DFT results

When the monoclinic PdAg2F4(010) surface (P21/c) (4.4 Å slab) is calculated with r2SCAN, the E_vac − E_VBM is 6.87 eV.
When a 2D form of hexagonal ZrSe2 (P63mc) (4-layer slab) is calculated with LDA (remark: doubtful: the gap is so narrow that the bands may be crossed or inverted), the calculated band-gap energy is 0.05 eV. When ZrSe2 (P-3m1) is measured, the band gap is 1.1 eV (film, doped, 1 layer, 300 K, ARPES).
We ran PBEsol on the tetragonal CuCsF3(100) surface (P4/mbm) (6.4 Å slab) and found that its net magnetization is 0.04 μB per atom.
When the (100) surface of NbVB (I4/mmm) (6.6 Å film) is calculated with r2SCAN+D3(BJ), the specific surface energy is 3.91 J m-2.
We ran r2SCAN+SOC on the monoclinic Nb2Te3(010) surface (P21/m) (7.2 Å slab) (remark: doubtful: it includes the strain energy of another functional's geometry) and found that its specific surface energy is 0.67 J m-2.
When the (11-20) surface of KLaSSe (R3m) (6.5 Å film) is calculated with HSE06, the calculated band-gap energy is 2.61 eV.
We ran r2SCAN+SOC on neutral tungsten on the titanium site in orthorhombic WTiB2 (Amm2) (28-atom simulation cell) and found that its DOS near EF (about ±0.4 eV) is 0.262 states/eV per atom.
When the neutral zirconium vacancy in cubic Laves phase Co2Zr (24-atom simulation cell) is calculated with rSCAN, the DOS near EF (about ±0.4 eV) is 1.297 states/eV per atom.
When gold replacing palladium (site 2 of 3) in tetragonal Pd5Zr3 (P4/mmm) (substituted fraction x = 1/20) is calculated with PBEsol, the DOS near EF (about ±0.4 eV) is 0.605 states/eV per atom.
We ran HISS on neutral manganese on the gallium site in hexagonal GaZnMn4C2 (P-6m2) (32-atom simulation cell) and found that its DOS near EF (about ±0.4 eV) is 0.272 states/eV per atom, its spin polarisation near the Fermi level is -9.38 %, its total spin magnetic moment of the cell is 50.99 μB and its max. atomic spin moment ms is 4.192 μB.
When the monoclinic ZnHgCdSe3(010) surface (Cm) (4.2 Å slab) is calculated with PBEsol, the conduction band minimum below the vacuum level is 3.89 eV.
When triclinic ordered GaP0.5As0.5 (P-1) is calculated with LDA, the DOS near EF (about ±0.4 eV) is 0.389 states/eV per atom.
When bismuth replacing tellurium in monoclinic SrTeO3 (P21/c) (substituted fraction x = 1/8) is calculated with r2SCAN, the total spin magnetic moment of the cell is 1 μB and the max. atomic spin moment ms is 0.275 μB.
When neutral tin on the indium site (6-fold site) in rhombohedral SnGeIn4Se8 (R3m) (28 atoms per supercell, pure elements as reference) is calculated with PET-OMAD-S (machine-learned potential), the formation energy E_f is 0.39 eV.
We ran LDA on the (110) surface of CaLaZnIn (F-43m) (8.0 Å film) and found that its calculated band-gap energy is 0.00 eV.
When lead replacing zirconium (site 3 of 3) in trigonal NbZrCN (P3m1) (substituted fraction x = 1/12) is calculated with SevenNet-0 (machine-learned potential), the substitutional energy is 5.72 eV.